Computed values

YBeAl3 (I4mm) by r2SCAN -> formation energy from the elements -0.3 eV atom⁻¹
Li2Be2SiAs (P4mm) by r2SCAN+rVV10 -> formation energy from the elements -0.3 eV atom⁻¹
YNi2IrPt2 (Cmmm) by r2SCAN -> formation energy from the elements -0.6 eV atom⁻¹
PdGaO2 (R-3m) by r2SCAN -> formation energy from the elements -1.4 eV atom⁻¹
caesium diuranate (C2/m) by PBEsol -> formation energy from the elements -2.8 eV atom⁻¹ [measured: formation enthalpy = -3220.1 kJ/mol (single crystal, 298.15 K, recalculated with revised auxiliary data, solution calorimetry)]
RbH2Br2Cl (Imm2) by r2SCAN+rVV10 -> formation energy from the elements -1.0 eV atom⁻¹
TlIrI6 (R-3) by rev-vdW-DF2 -> formation energy from the elements -0.1 eV atom⁻¹
LiYAu2P2 (P-3m1) by r2SCAN -> formation energy from the elements -0.8 eV atom⁻¹
Sr2SnSe4 (Ama2) by r2SCAN+rVV10 -> formation energy from the elements -1.5 eV atom⁻¹
RbK2Hg3 (Cmcm) by r2SCAN+rVV10 -> formation energy from the elements -0.2 eV atom⁻¹
RbCaAs (P4/nmm) by LDA -> formation energy from the elements -0.9 eV atom⁻¹
Rb4MgMoN4 (I222) by r2SCAN -> formation energy from the elements -0.4 eV atom⁻¹
Ba4(O2)Br6 (P4_2/nmc) by r2SCAN+rVV10 -> formation energy from the elements -2.4 eV atom⁻¹
scandium(III) iodide (R-3) by HSE06+D3 -> formation energy from the elements -1.4 eV atom⁻¹ [measured: formation enthalpy = -552 kJ/mol, or -1.43 eV/atom (FeCl3 type, 298 K)]
SrTlIn (P6_3mc) by r2SCAN -> formation energy from the elements -0.5 eV atom⁻¹
Ni3P (R3) by PBEsol -> formation energy from the elements -0.4 eV atom⁻¹ [measured: Ni3P (I-4): formation enthalpy = -210 kJ/mol (298 K, thermochemical tables)]